Simulation summary

InGeTe2 (P4/mmm)
functional: r2SCAN meta-GGA
crystallographic density Dx: 6.457 g cm⁻³
average nearest-neighbor distance ⟨dNN⟩: 3.042 Å

Cd2Sn2S3Se (R-3m)
functional: r2SCAN meta-GGA
crystallographic density Dx: 5.738 g cm⁻³
average nearest-neighbor distance ⟨dNN⟩: 2.824 Å
length of lattice vector a: 4.027 Å
c lattice constant: 39.41 Å
average distance from the Cd site to its 6 nearest neighbors: 2.773 Å

Cd6S2Se3Te (Pm), -0.8% uniaxial strain along [001]
functional: PBEsol+D3
calculated band gap: 0.42 eV

titanium(III) oxychloride (TiOCl) (Pmmn), -0.75% uniaxial strain along [010]
functional: rev-vdW-DF2
elastic strain energy: 0.971 meV/atom
stress along the uniaxial loading direction (positive for tension): -2.036 GPa

Rb4AuI2Cl (P-1)
functional: DFT (PBEsol)
enthalpy of formation: -1.31 eV per atom

CaSnC2O6 (R-3), +3% biaxial strain in the (0001) plane
functional: HSE06 hybrid DFT
lattice strain Δd/d0 of the (0001) planes: -4.360 %

Na2Li2CaBi2 (R-3m)
functional: HSE06 hybrid DFT
volume per atom: 26.5 Å³ per atom

Co3PdNi4 (C2/m), -1% biaxial strain in the (100) plane
functional: PBEsol+DMFT
largest screened d-shell local moment in the paramagnetic phase: 1.248 μ_B
maximum instantaneous local moment of a d shell: 1.746 μ_B
m*/m_band: 2.647

Ru4LiGaGe2 (P4/mmm)
functional: PET-OMat-S (machine-learned potential)
GH: 85.61 GPa
Hill Young's modulus EH: 222.8 GPa
c11: 309.8 GPa
c12: 116.5 GPa
c13: 135.4 GPa
c33: 286.8 GPa

cadmium metaborate (CdB2O4) (I4/m)
functional: GW (G₀W₀@r2SCAN)
calculated band gap: 4.97 eV

TiCr5Tl2 (P-4m2)
functional: r2SCAN meta-GGA
remark: doubtful
density of electronic states g(E) within roughly 0.2 eV on either side of the Fermi level: 0.670 states/eV per atom

In4Al3P6Sb (R3m)
functional: r2SCAN meta-GGA
me*: 0.13 mₑ

La2NiPtO6 (C2/m), spins parallel
functional: r2SCAN meta-GGA
calculated band gap: 1.54 eV

MgPb4SSe4 (I4/m), at 6 GPa
functional: r2SCAN meta-GGA
me*: 0.21 mₑ

GdAlH6 (R-3m)
functional: SevenNet-l3i5 (machine-learned potential)
enthalpy of formation: -0.29 eV per atom

C6H5ClN2 (P-1)
functional: DFT-LDA
volume per atom: 10.5 Å³ per atom
measured: volume 12.61 Å³/atom (123 K, diffraction)